With DFT-PBEsol, we obtain for cubic CoGe2TeO6 in No. 225 a density of electronic states g(E) within roughly 0.2 eV on either side of the Fermi level of 0.629 states/eV per atom, a degree of spin polarisation around EF of -96.24 % and a max. atomic spin moment ms of 2.496 Bohr magnetons.
With PET-MAD-S 1.6+D3(BJ) (machine-learned potential), we obtain for trigonal CdAs2O6 in No. 162 (-1.5% biaxial strain in the (0001) plane) a volume of 10.8 Å3/atom. Measurements on unstrained CdAs2O6 (P-31m) find a volume of 10.91 Å³/atom (293 K, diffraction).
Calculations on tetragonal Ni5Au3 in No. 139 with SevenNet-0 (machine-learned potential) yield a Voigt–Reuss–Hill shear modulus of 32.24 GPa, an E_VRH of 91.50 GPa, an elastic constant C11 of 242.8 GPa, an elastic constant C12 of 151.9 GPa, an elastic constant C13 of 181.8 GPa and an elastic constant C33 of 188.0 GPa.
With MACE-MPA-0 (machine-learned potential), we obtain for SnGeO4 in P-421m a volume of 11.1 Å3/atom.
With PBE+D3(BJ), we obtain for SnMgO2 in P4mm (at 2 GPa) a volume of 15.9 Å3/atom.
With DFT-PBEsol, we obtain for Ti5Ge3 in P63/mcm (-2% biaxial strain in the (11-20) plane) a volume of 15.3 Å3/atom. In experiments on unstrained Ti5Ge3 (P63/mcm), the volume is 16.06 Å³/atom (diffraction).
With MS2, we obtain for MgAg2SiO4 in I-4 an electron band mass of 0.35 m_e.
Calculations on trigonal CdCl2 in No. 164 with PBE+D3(BJ) yield a volume of 25.2 Å3/atom. Measurements on CdCl2 (R-3m) find a volume of 24.94 Å³/atom (diffraction).
Calculations on orthorhombic TaTiSi4 in No. 38 with DFT-PBE yield a heat of formation of -0.42 eV/atom.
With PET-MAD-S 1.6 (machine-learned potential), we obtain for tetragonal RbPb2I5 in No. 140 (+1.5% biaxial strain in the (110) plane) a volume of 41.6 Å3/atom.
Calculations on beta-SnSe with DFT (r2SCAN) yield an electron band mass of 0.20 m_e.
Calculations on orthorhombic HgSnSeTe in No. 46 (at 1.5 GPa) with DFT-PBE yield a maximum first-shell Se–neighbour separation r_max of 2.978 Å and a relative volume change of -7.273 %.
With hybrid DFT (HSE06), we obtain for orthorhombic La3AlO6 in No. 38 a theoretical bandgap of 4.50 eV.
With DFT-PBEsol, we obtain for monoclinic HgP4 in No. 14 a mh* (harmonic average over directions) of 0.243 m_e, a Voigt–Reuss–Hill shear modulus of 20.83 GPa, an E_VRH of 54.49 GPa, an isotropic Poisson ratio (VRH) of 0.308 and a polycrystalline longitudinal elastic wave velocity vl of 3.810 km/s.
Calculations on tetragonal SnVGe2 in No. 115 with PET-OMat-S (machine-learned potential) yield a lowest zone-center optical phonon frequency (negative if imaginary) of -31.65 cm^-1.
With SevenNet-0 (machine-learned potential), we obtain for tetragonal Pb2TiSnO6 in No. 123 (remark: without LO-TO splitting) a highest-frequency Γ mode without LO–TO splitting of 738 cm^-1.
With DFT-PBE, we obtain for monoclinic Sn2Ge3SiN8 in No. 5 (+3.6% biaxial strain in the (001) plane, other dimensions held) a total energy per atom referenced to zero strain of 36.55 meV/atom and a mean in-plane stress σ∥ (positive = tensile) of 12.40 GPa.
With DFT (r2SCAN), we obtain for FePI in Pmn21 a polycrystalline transverse sound velocity of 3.167 km/s and a Debye temperature (elastic) of 395.5 K.
Calculations on Lu2MoN2O2 in P-6m2 (at 2.5 GPa) with LAK (remark: doubtful) yield a degree of spin polarisation around EF of -27.67 %.
With MACE-MPA-0 (machine-learned potential), we obtain for La in Im-3m (at 4 GPa) a volume of 32.4 Å3/atom. In the lab, La (Fm-3m) at ambient pressure shows a volume of 37.03 Å³/atom (diffraction).
Calculations on trigonal Ni3Si5Bi in No. 156 with DFT (r2SCAN) (remark: doubtful: it includes the strain energy of another functional's geometry) yield a heat of formation of -0.21 eV/atom.
Calculations on triclinic Pt2SSe3 in No. 2 with optB88-vdW (remark: doubtful: it relaxed to a cell whose proportions differ from the given one's by over 8%) yield a density of electronic states g(E) within roughly 0.4 eV on either side of the Fermi level of 0.168 states/eV per atom and a relative energy E_rel (reference: Pm ordering) of -0.627 meV/atom.
Calculations on orthorhombic Pb2GeSi5 in No. 35 with LAK yield a density of electronic states g(E) within roughly 0.2 eV on either side of the Fermi level of 0.024 states/eV per atom.
With DFT (r2SCAN), we obtain for hexagonal In2GaAlO6 in No. 187 a mh* (harmonic average over directions) of 1.890 m_e, a Voigt–Reuss–Hill shear modulus of 90.41 GPa, an E_VRH of 236.2 GPa, an elastic constant C11 of 308.2 GPa and an elastic constant C12 of 160.4 GPa.